Calculated properties

- NiTe6O13 (space group R-3): r2SCAN+U G 35.0 GPa, tensile modulus 85.3 GPa, Poisson ratio (ν) 0.22, mass density 6.01 g/cc, bulk modulus 50.5 GPa, universal anisotropy 0.65
- Mg2B2O5 (space group P21/c): r²SCAN G 67.3 GPa, tensile modulus 172 GPa, Poisson ratio (ν) 0.28, mass density 2.91 g/cc, bulk modulus 126 GPa, universal anisotropy 0.68; vs measured: density 2.91 g/cm³ (suanite, calculated from X-ray cell); Mg2B2O5 (phase not stated): Young's modulus 264.6 GPa (single crystal, whisker, along its axis)
- Ti6FeCo (space group I4/mmm): r²SCAN G 63.4 GPa, tensile modulus 162 GPa, Poisson ratio (ν) 0.28, mass density 5.49 g/cc, bulk modulus 123 GPa, universal anisotropy 0.36
- HoN (holmium nitride) (space group Fm-3m): r²SCAN G 139 GPa, tensile modulus 332 GPa, Poisson ratio (ν) 0.19, mass density 10.4 g/cc, bulk modulus 179 GPa, universal anisotropy 0.00; vs measured: density 10.26 g/cm³ (cubic, theoretical)
- BaCaFe4O7 (space group Cc): r2SCAN+U G 32.1 GPa, tensile modulus 87.3 GPa, Poisson ratio (ν) 0.36, mass density 4.67 g/cc, bulk modulus 103 GPa, universal anisotropy 0.20
- Sc3SiSe (space group P21/m): r²SCAN G 42.0 GPa, tensile modulus 105 GPa, Poisson ratio (ν) 0.25, mass density 3.66 g/cc, bulk modulus 70.7 GPa, universal anisotropy 0.85
- BaMoO4 (space group P21/m): r²SCAN G 14.5 GPa, tensile modulus 38.3 GPa, Poisson ratio (ν) 0.32, mass density 4.79 g/cc, bulk modulus 29.6 GPa, universal anisotropy 4.2; vs measured: BaMoO4 (scheelite, I41/a): density 4.975 g/cm³, bulk modulus 56 GPa (high-pressure synchrotron powder X-ray diffraction)
- CuCrGeS4 (space group Imma): r²SCAN G 51.2 GPa, tensile modulus 130 GPa, Poisson ratio (ν) 0.27, mass density 4.30 g/cc, bulk modulus 95.3 GPa, universal anisotropy 0.40